tetragonal CrZn12 [No. 139] by DFT-r2SCAN → energy of formation 0.04 eV/atom
tetragonal Y2CoIr3Ge4 [No. 115] by DFT-r2SCAN → energy of formation -0.73 eV/atom
cubic Rb8Ga5H15 [No. 203] by DFT-r2SCAN → energy of formation -0.28 eV/atom
HfTiMoCo [F-43m] by DFT-r2SCAN → energy of formation -0.14 eV/atom
trigonal Ag10In6Ga [No. 162] by DFT-r2SCAN → energy of formation 0.03 eV/atom
monoclinic NiAsF [No. 4] by DFT-r2SCAN → energy of formation -0.92 eV/atom
YTa3O9 [Pnma] by DFT-r2SCAN → energy of formation -3.30 eV/atom
monoclinic Li4GaRuO6 [No. 5] by DFT-r2SCAN → energy of formation -1.93 eV/atom
YPt6B2 [P6/mmm] by DFT-r2SCAN → energy of formation -0.75 eV/atom
NaHgPS4 [I-4] by r2SCAN+rVV10 → energy of formation -0.53 eV/atom
Sc3NSe [Cmcm] by DFT-r2SCAN → energy of formation -1.55 eV/atom
tetragonal Sr2CaInN [No. 123] by r2SCAN+rVV10 → energy of formation -0.69 eV/atom
trigonal Th2CF2 [No. 164] by DFT-r2SCAN → energy of formation -2.45 eV/atom
monoclinic Ho(IO3)3 [No. 14] by DFT-r2SCAN → energy of formation -1.07 eV/atom; vs lab value: Ho(IO3)3 (phase not stated): formation enthalpy -330 kcal/mol (298 K)
orthorhombic Cs2HfSeS2 [No. 63] by r2SCAN+rVV10 → energy of formation -1.75 eV/atom
monoclinic La4Ni2In3 [No. 10] by DFT-r2SCAN → energy of formation -0.54 eV/atom
orthorhombic Sc2HfNi3 [No. 65] by DFT-r2SCAN → energy of formation -0.46 eV/atom
ErIr3B2 [P6/mmm] by DFT-r2SCAN → energy of formation -0.77 eV/atom
orthorhombic Sr3CaSb2 [No. 71] by r2SCAN+rVV10 → energy of formation -1.08 eV/atom
orthorhombic YTe2 [No. 71] by r2SCAN+rVV10 → energy of formation -1.40 eV/atom
tetragonal TiGa3 [No. 139] by DFT-r2SCAN → energy of formation -0.39 eV/atom
orthorhombic ScAu [No. 63] by DFT-r2SCAN → energy of formation -0.86 eV/atom; vs lab value: ScAu (Pm-3m): formation enthalpy -152 kJ/mol
monoclinic RbNaZrS3 [No. 15] by r2SCAN+rVV10 → energy of formation -1.70 eV/atom
orthorhombic TbCoSn [No. 62] by DFT-r2SCAN → energy of formation -0.51 eV/atom